Compound	Symmetry	System	experimental value	Functional	Volume per atom [Å³/atom]
zinc-blende ZnSe	F-43m	-	volume = 22.55 Å³/atom (diffraction)	r2SCAN+D3(BJ)	22.2
CuCo	P63/mmc	-	-	MEAM (force field)	11.6
ordered ZnSn0.5Ge0.5O3	R3	(0001) biaxial strain, ε = +0.75%	-	r2SCAN meta-GGA	10.8
Ga2AlAs3	P3m1	-1% uniaxial strain along [11-20]	-	MACE-MPA-0 (machine-learned potential)	23.4
ZnCo4Ge3	R3	-	-	GGA-PBEsol	11.9
defect chalcopyrite CdGa2S4	I-4	-	volume = 22.37 Å³/atom (diffraction)	GGA-PBEsol	22.4
Ti4AlC2As	P-6m2	+2% uniaxial strain along [1-100]	-	r2SCAN meta-GGA	13.7
ordered AuBr0.5I0.5	Amm2	(010) biaxial strain, ε = -1%	-	PBE+D3(BJ)	27.5